MgCd3S3Te (Cm) | DFT-LDA | calculated widest gap near the Fermi level 0.342 eV | calculated gap between filled and empty levels 0.342 eV
MgCdZn4S6 (R3, rhombohedral) | GW (G0W0@r2SCAN) | calculated widest gap near the Fermi level 3.508 eV | calculated gap between filled and empty levels 3.508 eV
Ag2TeS (Pc, monoclinic) | HSE | calculated widest gap near the Fermi level 1.062 eV | calculated gap between filled and empty levels 1.062 eV
BaZnCr2O8 (R-3), neutral Zn-on-Cr antisite, 36-atom cell | HSE | calculated widest gap near the Fermi level 2.672 eV | calculated gap between filled and empty levels 2.672 eV | net spin moment of the cell 4 μB | largest spin moment on one atom 0.964 μB
K2AgSb (Cmcm, orthorhombic) | HSE | calculated widest gap near the Fermi level 1.680 eV | calculated gap between filled and empty levels 1.680 eV
Se2Cl (C2/m, monoclinic), substitutional P on the Se site (3-fold site), 1-in-24 replacement | HSE06+D3(BJ) | calculated widest gap near the Fermi level 1.231 eV | calculated gap between filled and empty levels 0.000 eV
PbGe2F6 (C2/m, monoclinic), neutral Pb self-interstitial, calculated in a cell of 36 atoms | HSE | calculated widest gap near the Fermi level 1.547 eV | calculated gap between filled and empty levels 1.208 eV
Rb2LaBiS4 (P2/m), Sr substituting for La, 1 in 4 | GGA-PBEsol | calculated widest gap near the Fermi level 1.927 eV | calculated gap between filled and empty levels 0.000 eV
Ge3AsP2 (C2/m, monoclinic) | HSE06+D3(BJ) | calculated widest gap near the Fermi level 1.362 eV | calculated gap between filled and empty levels 1.362 eV
CaZnPH (R-3m, rhombohedral), neutral Zn self-interstitial, calculated in a cell of 32 atoms | PBEsol+D3(BJ) | calculated widest gap near the Fermi level 0.264 eV | calculated gap between filled and empty levels 0.264 eV
MgZn3S2Te2 (P3m1), Ga substituting for Mg (next to 3 S and 1 Te), 1 in 6 | r²SCAN | calculated widest gap near the Fermi level 0.418 eV | calculated gap between filled and empty levels 0.000 eV
CaPb2O2Cl2, two-dimensional (2D) nanosheet | r²SCAN | calculated widest gap near the Fermi level 3.585 eV | calculated gap between filled and empty levels 3.585 eV
Sr2CaSnTe4 (P2/m, monoclinic) | rev-vdW-DF2 | calculated widest gap near the Fermi level 1.778 eV | calculated gap between filled and empty levels 1.778 eV
Ra2MgSb2 (Ibam), neutral Sb vacancy, 30-atom cell | DFT-LDA | calculated widest gap near the Fermi level 0.480 eV | calculated gap between filled and empty levels 0.000 eV
NaSr4B3N6 (Im-3m, cubic), neutral Na self-interstitial, calculated in a cell of 28 atoms | r²SCAN | calculated widest gap near the Fermi level 1.985 eV | calculated gap between filled and empty levels 0.000 eV
PbCd4S3Se2 (C2/m, monoclinic), substitutional Cl on the Se site, 1-in-10 replacement | HSE (remark: doubtful: the k-points may have missed a band edge, or a crossing of bands) | calculated widest gap near the Fermi level 1.189 eV | calculated gap between filled and empty levels 0.000 eV
Ga3Al2P2As3 (C2) | DD-PBE0 | calculated widest gap near the Fermi level 2.014 eV | calculated gap between filled and empty levels 2.014 eV
KCuC2 (P4_2/mmc, tetragonal) | r²SCAN | calculated widest gap near the Fermi level 2.034 eV | calculated gap between filled and empty levels 2.034 eV
MgZn2SSe2 (I-4m2, tetragonal), neutral vacant S site, calculated in a cell of 54 atoms | GGA-PBEsol | calculated widest gap near the Fermi level 1.728 eV | calculated gap between filled and empty levels 1.728 eV
HgP2 (P4_32_12, tetragonal), substitutional Te on the P site (next to 2 P), 1-in-32 replacement | HSE | calculated widest gap near the Fermi level 1.216 eV | calculated gap between filled and empty levels 0.000 eV
B3 BeSe | AM05 | calculated widest gap near the Fermi level 2.572 eV | calculated gap between filled and empty levels 2.572 eV [observed: band gap = 4.2 eV]
Sr2GeO4 (P2_1/c, monoclinic), substitutional B on the Ge site, 1-in-4 replacement | HSE | calculated widest gap near the Fermi level 2.639 eV | calculated gap between filled and empty levels 2.560 eV | net spin moment of the cell 1 μB | largest spin moment on one atom 0.539 μB
Pb2CoTeO6 (C2/m) | B1WC | calculated widest gap near the Fermi level 2.638 eV | calculated gap between filled and empty levels 2.638 eV | largest spin moment on one atom 2.703 μB [observed: Pb2CoTeO6 (P21/c): ordered moment = 2.43 μB (for Co, at 5 K, by neutron diffraction, on a powder)]
B-type Sc2O3 (C2/m, monoclinic), substitutional Se on the O site (site 3 of 5), 1-in-27 replacement | r2SCAN+rVV10 | calculated widest gap near the Fermi level 2.953 eV | calculated gap between filled and empty levels 2.953 eV [observed: undoped Sc2O3 (Ia-3): band gap = 5.7 eV]